First-principles data

We ran PET-OMat-S (machine-learned potential) on K2S in Fm-3m (+1% uniaxial strain along [111]) and found that its atomic volume is 34.9 A^3/atom. Experiment gives unstrained K2S (Fm-3m) a volume of 33.65 Å³/atom (diffraction).

We ran GW (G0W0 from LDA) on cubic SrCl2 (+3% biaxial strain in the (001) plane) and found that its computed smallest direct gap is 7.668 eV. In the lab, unstrained SrCl2 (Fm-3m) shows a band gap of 7.5 eV.

When zinc blende GaP in F-43m, No. 216 is calculated with LDA, the computed electronic band gap is 1.44 eV. Measurements on GaP (F-43m) find a band gap of 2.26 eV (zinc blende, indirect).

When ordered Mg0.5Zn0.5Te in P-4m2, No. 115 (+1% biaxial strain in the (001) plane) is calculated with WC, the electron effective mass m* is 0.13 m_0.

We ran PBEsol on NiIr3 in P4/mmm and found that its atomic volume is 13.2 A^3/atom.

We ran rev-vdW-DF2 on rock salt BaSe in Fm-3m, No. 225 (at 4 GPa) and found that its atomic volume is 33.0 A^3/atom. As measured, BaSe (Fm-3m) at ambient pressure has a volume of 35.94 Å³/atom (diffraction).

We ran GW (G0W0 from PBE) on LiI in Fm-3m, No. 225 and found that its computed electronic band gap is 5.92 eV. Experiment gives LiI (Fm-3m) a band gap of 5.9 eV.

We ran LDA on ScGa2AlN4 in P-42m, No. 111 (remark: doubtful: it includes the strain energy of another functional's geometry) and found that its formation enthalpy is -1.43 eV/atom.

We ran GW (G0W0 from PBE) on zinc blende InP (+2.4% uniaxial strain along [111], other dimensions held) and found that its computed smallest direct gap is 0.944 eV. In experiments on unstrained InP (F-43m), the band gap is 1.34 eV (298 K).

When hcp Zn in P63/mmc (at 4 GPa) is calculated with PBE, the atomic volume is 14.5 A^3/atom. When Zn (P63/mmc) at ambient pressure is measured, the volume is 15.21 Å³/atom (diffraction).

When Ta2NbN3 in P-6m2, No. 187 is calculated with LDA, the average DOS within approximately ±0.2 eV of the Fermi level is 0.067 states/eV per atom.

We ran CHGNet 0.3.0 (machine-learned potential) on NiAs-type PtSn in P63/mmc, No. 194 (-1.2% biaxial strain in the (0001) plane) (remark: doubtful: it relaxed to a cell whose proportions differ from the given one's by over 8%) and found that its strain energy per atom is 1.729 meV atom⁻¹ and its ⟨σ∥⟩ (tension positive) is -1.071 GPa.

When B3 AlAs (-2.25% biaxial strain in the (001) plane) is calculated with MACE-MPA-0 (machine-learned potential), the strain energy per atom is 7.388 meV atom⁻¹ and the ⟨σ∥⟩ (tension positive) is -2.251 GPa.

We ran PBEsol on LaZn5 in P6/mmm, No. 191 (remark: without LO-TO splitting) and found that its top zone-centre optical mode is 222 cm^-1.

When HfTa3B8 in P6/mmm is calculated with PBEsol (remark: doubtful), the HfB2–TaB2 mixing energy (P6/mmm endmembers as reference) is -3.349 meV atom⁻¹.

When vacancy-ordered double perovskite Cs2TeCl6 in Fm-3m is calculated with PBE, the computed smallest direct gap is 2.812 eV.

When WIr2Ti in P4/mmm, No. 123 is calculated with r2SCAN, the lowest zone-centre optic mode frequency (negative when imaginary) is 88.64 cm^-1.

We ran GW (G0W0 from PBE) on GaAlAs2 in P-4m2 (on the lattice of GaAlP2) and found that its computed electronic band gap is 1.75 eV.

We ran HSE06 on CaBGeH in P3m1, No. 156 and found that its computed electronic band gap is 1.21 eV.

We ran PET-OMAD-S (machine-learned potential) on TiOS in P213, No. 198 and found that its bulk modulus is 151 GPa.

We ran HSE06@PBE on zinc blende GaAs in F-43m, No. 216 (-3% biaxial strain in the (001) plane) and found that its computed electronic band gap is 1.40 eV. In the lab, unstrained GaAs (zincblende, F-43m) shows a band gap of 1.43 eV.

When KNaTe in P4/nmm is calculated with PET-OMAD-S (machine-learned potential), the C44 is 9.55 GPa, the Poisson's ratio (Hill) is 0.266, the polycrystalline longitudinal sound velocity is 3.048 km s⁻¹, the transverse elastic wave velocity in the polycrystal is 1.720 km s⁻¹ and the Debye temperature ΘD from the average sound velocity is 175.6 K.

We ran LDA on galena (PbS) in Fm-3m, No. 225 (remark: without LO-TO splitting) and found that its top zone-centre optical mode is 80 cm^-1. Measurements on it find a highest zone-centre phonon of 65 cm⁻¹ (at 300 K).

We ran r2SCAN on Mo3Ag in Cmmm and found that its formation enthalpy is 0.26 eV/atom.

We ran r2SCAN on B2AsSb in R3m (-3% uniaxial strain along [0001]) and found that its computed smallest direct gap is 1.393 eV.

We ran PBEsol on InAlN2 in P3m1 (-2.4% biaxial strain in the (10-10) plane) and found that its polycrystalline longitudinal sound velocity is 7.056 km s⁻¹, its transverse elastic wave velocity in the polycrystal is 3.600 km s⁻¹ and its Debye temperature ΘD from the average sound velocity is 516.9 K.

We ran PBEsol on OsAl2 in I4/mmm, No. 139 (+0.5% biaxial strain in the (110) plane) and found that its atomic volume is 13.9 A^3/atom.

When rock salt CaS in Fm-3m, No. 225 is calculated with GW (G0W0 from PBE), the computed electronic band gap is 4.03 eV. In the lab, it shows a band gap of 4.52 eV (cubic, single crystal, indirect, optical absorption).

When hcp Hf in P63/mmc, No. 194 is calculated with PBEsol, the average DOS within approximately ±0.2 eV of the Fermi level is 0.797 states/eV per atom, the direction-averaged ωp is 4.238 eV, the ħω_p,ab is 4.146 eV, the Drude ħω_p (c-axis component) is 4.415 eV, the orientationally averaged ρλ figure of merit is 13.61 10⁻¹⁶ Ω m² and the basal-plane resistivity scaling figure of merit (ρ0λ) is 15.17 10⁻¹⁶ Ω m².

We ran PBE on D022 NbAl3 and found that its atomic volume is 16.0 A^3/atom.

When TaNbMoC2 in R3m, No. 160 (on the lattice of ZrNbMoC2) is calculated with vdW-DF-cx, the computed electronic band gap is 0.00 eV.

We ran PBEsol on Li3Sb in Fm-3m (-1.6% biaxial strain in the (001) plane) and found that its reciprocal of the direction-averaged inverse hole effective mass is 0.275 m_0, its strain energy per atom is 1.233 meV atom⁻¹ and its ⟨σ∥⟩ (tension positive) is -0.722 GPa.